Formula, Symmetry, System, Method, Remark, Result, expt.
CuPdCo, P-3m1, -1.5% biaxial strain parallel to (0001), DFT (PBEsol), -, calculated band gap 0.0 eV, -
ordered YGaAl0.5In0.5N3, P1, "57% unlike-species pairs, P1 ordering", HSE06+D3(BJ)-ATM, doubtful: it includes the strain energy of another functional's geometry, energy relative to the P1 order with 71% unlike pairs 0.534 meV/atom, -
rock-salt AlN, -, -, SevenNet-l3i5 (machine-learned potential), without LO-TO splitting, highest zone-center phonon 383 cm-1, "AlN (F-43m): highest zone-centre phonon 646 cm⁻¹ (film, infrared spectroscopic ellipsometry)"
ordered W0.5Mo0.5GeSi, P4mm, -, PET-MAD-S 1.6 (machine-learned potential), -, bulk modulus 183 GPa, -